{"formula": "LaCo2B2", "sg": "I4/mmm", "xc": "PBEsol", "D(E) averaged from about 0.2 eV below to about 0.2 eV above EF [states/eV per atom]": 0.437}
{"formula": "WIrCoCu", "sg": "F-43m", "xc": "r2SCAN", "D(E) averaged from about 0.2 eV below to about 0.2 eV above EF [states/eV per atom]": 0.559, "average band velocity magnitude at EF [10⁵ m/s]": 3.108, "near-EF spin polarization [%]": 63.99, "maximum atom-resolved spin moment [μB]": 1.404}
{"formula": "BaMgAg", "sg": "P4/nmm", "xc": "r2SCAN+rVV10", "D(E) averaged from about 0.2 eV below to about 0.2 eV above EF [states/eV per atom]": 0.785}
{"formula": "Rh", "sg": "R-3m", "case": "at 1.5 GPa", "xc": "WC", "D(E) averaged from about 0.2 eV below to about 0.2 eV above EF [states/eV per atom]": 1.532, "average band velocity magnitude at EF [10⁵ m/s]": 4.002}
{"formula": "MgCuO2", "sg": "I4mm", "case": "at the lattice parameters of MgSnO2", "xc": "LDA", "D(E) averaged from about 0.2 eV below to about 0.2 eV above EF [states/eV per atom]": 0.184, "average band velocity magnitude at EF [10⁵ m/s]": 6.327, "elastic constant C11 [GPa]": 209.2, "elastic constant C12 [GPa]": 100.5, "elastic constant C13 [GPa]": -10.11, "elastic constant C33 [GPa]": -7.25}
{"formula": "La2Sc4As2S", "sg": "Cm", "case": "-0.8% biaxial strain in the (001) plane", "xc": "r2SCAN", "remark": "doubtful: the average over energy may be far from the value at the Fermi level itself, and can even change the other way", "D(E) averaged from about 0.2 eV below to about 0.2 eV above EF [states/eV per atom]": 0.855}
{"formula": "Al3Y3AgCuZn", "sg": "P-6", "xc": "WC", "D(E) averaged from about 0.2 eV below to about 0.2 eV above EF [states/eV per atom]": 0.549}
{"formula": "Ta3Fe", "sg": "Pm-3n", "xc": "PBEsol", "D(E) averaged from about 0.2 eV below to about 0.2 eV above EF [states/eV per atom]": 0.729, "G_VRH [GPa]": 99.69, "polycrystalline Young's modulus (Hill) [GPa]": 261.6, "elastic constant C11 [GPa]": 458.3, "elastic constant C12 [GPa]": 118.7, "elastic constant C44 [GPa]": 68.73}
{"formula": "La4AsPTe2", "sg": "Pmm2", "case": "under biaxial strain of -3% in the (001) plane", "xc": "r2SCAN+SOC", "D(E) averaged from about 0.2 eV below to about 0.2 eV above EF [states/eV per atom]": 0.321}
{"formula": "Au5Cd4", "sg": "I4/mmm", "xc": "PBEsol", "D(E) averaged from about 0.2 eV below to about 0.2 eV above EF [states/eV per atom]": 0.295}
{"formula": "cubic Laves phase ZrFe2", "xc": "PBEsol", "D(E) averaged from about 0.2 eV below to about 0.2 eV above EF [states/eV per atom]": 0.891, "near-EF spin polarization [%]": -19.25, "maximum atom-resolved spin moment [μB]": 1.712, "expt.": "ordered moment = 2.11 μB (single crystal, for Fe, 4.2 K, polarized and unpolarized neutron diffraction)"}
{"formula": "HfFeCd4", "sg": "F-43m", "xc": "PBEsol", "remark": "not the ground state", "D(E) averaged from about 0.2 eV below to about 0.2 eV above EF [states/eV per atom]": 0.672, "near-EF spin polarization [%]": 4.80}
{"formula": "NbRu5Al4", "sg": "P4/mmm", "case": "at 6 gigapascals", "xc": "WC+SOC", "D(E) averaged from about 0.2 eV below to about 0.2 eV above EF [states/eV per atom]": 0.611}
{"formula": "Sn3Se4Te2", "sg": "P3m1", "xc": "r2SCAN", "D(E) averaged from about 0.2 eV below to about 0.2 eV above EF [states/eV per atom]": 0.470}
{"formula": "PdSi", "sg": "Pm-3m", "case": "at 3 gigapascals", "xc": "LDA", "D(E) averaged from about 0.2 eV below to about 0.2 eV above EF [states/eV per atom]": 0.314, "average band velocity magnitude at EF [10⁵ m/s]": 9.697, "enthalpy difference with respect to the Pnma structure [meV per atom]": 278.7}
{"formula": "Ir3Al", "sg": "I4/mcm", "case": "+2% biaxial strain in the (001) plane, other dimensions held", "xc": "PBEsol", "D(E) averaged from about 0.2 eV below to about 0.2 eV above EF [states/eV per atom]": 0.847, "total energy per atom referenced to zero strain [meV per atom]": 22.18, "half-trace of the in-plane stress tensor (compression negative) [GPa]": 12.10}